When CrN (P-6m2) is calculated with rev-vdW-DF2, the volume is 8.0 Å³ per atom. In experiments on CrN (Fm-3m), the volume is 8.92 Å³/atom (diffraction).
When Sn2Pd3Ag3 (P-6m2, hexagonal) is calculated with MACE-MPA-0 (machine-learned potential), the shear modulus (Hill average) is 26.94 GPa, the Young's modulus (Hill average) is 73.97 GPa, the elastic constant C11 is 134.5 GPa, the elastic constant C12 is 77.16 GPa, the elastic constant C13 is 75.01 GPa and the elastic constant C33 is 148.7 GPa.